formula, space group, observed, theory, result
lanthanum magnesium titanate, "P2_1/m, #11", La2MgTiO6 (P21/c): volume = 12.10 Å³/atom (diffraction), r2SCAN, V/N 12.3 A^3/atom
ZnBeB2O5, "P2_1/c, #14", -, r2SCAN, E_f -2.45 eV/atom